Calculated properties

| compound | space group | experiment | functional | remark | calculated band gap [eV] |
|---|---|---|---|---|---|
| Gd3PtP3 | P6_3/mmc | - | hybrid DFT (HSE06) | - | 0.0 |
| trifluorosulfonium tetrafluoroborate | I23 | - | HSE06+D3 | - | 7.9 |
| YOsBeB | Pna2_1 | - | hybrid DFT (HSE06) | - | 0.4 |
| Cu4B9Se9 | P-1 | - | DFT (r2SCAN) | - | 1.6 |
| HoAgS2 | R-3m | - | hybrid DFT (HSE06) | 4f levels left out | 3.0 |
| rock-salt calcium polonide | - | - | r2SCAN+rVV10 | - | 1.7 |
| CaPbCu2SnTe4 | P1 | - | hybrid DFT (HSE06) | - | 0.4 |
| GeNb2Te4 | P2_1/c | - | hybrid DFT (HSE06) | - | 0.2 |
| Sm3O4F | R-3m | - | DFT (r2SCAN) | 4f levels left out | 4.5 |
| thallium(III) fluoride | R-3c | - | G0W0 with spin-orbit coupling | - | 4.5 |
| scandium niobate | I4_1md | ScNbO4 (monoclinic wolframite-type, P2/c): band gap = 4.8 eV (powder, UV-vis diffuse reflectance) | hybrid DFT (HSE06) | - | 4.3 |
| CdGa2GeAs4 | I-42m | - | hybrid DFT (HSE06) | - | 0.8 |
| RuP | P-1 | - | hybrid DFT (HSE06) | - | 0.0 |
| Ba5Hf2W2O15 | P-3m1 | - | hybrid DFT (HSE06) | - | 4.6 |
| CaCd2P2 | P-3m1 | band gap = 1.58 eV (powder, photoluminescence) | DD-r2SCANH with spin-orbit coupling | - | 1.8 |
| Sr2RuC18H18Br6 | P-3 | - | hybrid DFT (HSE06) | - | 2.5 |
| Ti2VO6 | P4_2/m | - | r2SCANh | - | 2.2 |
| PbHgSe2 | P3m1 | - | hybrid DFT (HSE06) | - | 1.0 |
| HgSe3 | C2 | - | r2SCAN+rVV10 | - | 1.2 |
| PdSnSe | Pca2_1 | - | hybrid DFT (HSE06) | - | 0.0 |
| KNaGa2BiSb7 | Pmn21 | - | DFT (r2SCAN) | - | 0.5 |
| hafnium pentatelluride | P2_1/m | HfTe5 (Cmcm): band gap = 0.01 eV (single crystal, 15 K, ARPES) | vdW-DF3-opt2 | - | 0.0 |
| Re2IrB6 | P-62m | - | DFT (r2SCAN) | - | 0.0 |
| Cs4PbSi3 | P-43n | - | hybrid DFT (HSE06) | - | 2.0 |
| Rb5ErBr8 | C2/m | - | hybrid DFT (HSE06) | 4f levels left out | 5.2 |
| barium arsenate | R-3m | - | hybrid DFT (HSE06) | - | 6.3 |
| LiAg2SbSeS3 | Pmn2_1 | - | hybrid DFT (HSE06) | - | 1.5 |
| Bi2FeGaO6 | P1 | - | r2SCAN+U | - | 2.5 |
| Rb3KGa4O8 | P2_12_12_1 | - | r2SCAN+rVV10 | - | 3.7 |
| MgFeV4O12 | C2/c | - | r2SCAN+U | - | 1.6 |
| CsCl-type cesium fluoride | - | CsF (Fm-3m): band gap = 10.0 eV | hybrid DFT (HSE06) | - | 8.0 |
| cadmium arsenate | P2_1/c | - | hybrid DFT (HSE06) | - | 3.5 |